Simulation summary

With PBEsol, we obtain for Mg5S2Te3 (I-4m2) (+1.8% shear strain between [110] and [001]) (remark: without LO-TO splitting) a highest Γ-point phonon frequency of 331 cm^-1.
Calculations on orthorhombic NbTaV (Imma, orthorhombic) (+1.5% shear, axes [100] and [001]) with r²SCAN yield a lowest optical phonon frequency at Γ (imaginary shown as negative) of 97.15 cm^-1.
Calculations on rhombohedral ordered ZnSe0.5Te0.5 (R-3m, rhombohedral) with PET-OMAD-S (machine-learned potential) yield a lowest optical phonon frequency at Γ (imaginary shown as negative) of 17.80 cm^-1.
Calculations on rhombohedral ordered Mg0.5Cd0.5Se (R3m, rhombohedral) (ε_[0001] = -2.4%, uniaxial) with HSE06 yield a calculated minimum direct energy gap of 2.343 eV, a strain energy per atom of 3.442 meV per atom and an applied uniaxial stress (σ > 0 for tension) of -1.463 GPa.
With PBEsol, we obtain for orthorhombic InBP2 (Pmc21, orthorhombic) a formation energy of -0.05 eV/atom.
Calculations on monoclinic Mg2SiGe2 (Cm, monoclinic) with PBEsol (remark: without LO-TO splitting) yield a highest Γ-point phonon frequency of 340 cm^-1.
With HSE06+BSE, we obtain for cubic GaAl6BN8 (F-43m, cubic) a 589 nm refractive index with excitonic contributions included of 2.231.
When SrAgF4 (I4/mcm) is measured, a = 5.73 Å (powder, Guinier X-ray diffraction). With r²SCAN, we obtain for SrAgF4 (I4/mcm) a mass density of 4.872 g/cm3, a mean distance to the closest neighbouring atom of 2.164 Å, a lattice parameter along the a axis of 5.775 Å, a lattice parameter c of 11.10 Å and a mean bond length between the Sr site and its 8 nearest neighbours of 2.492 Å.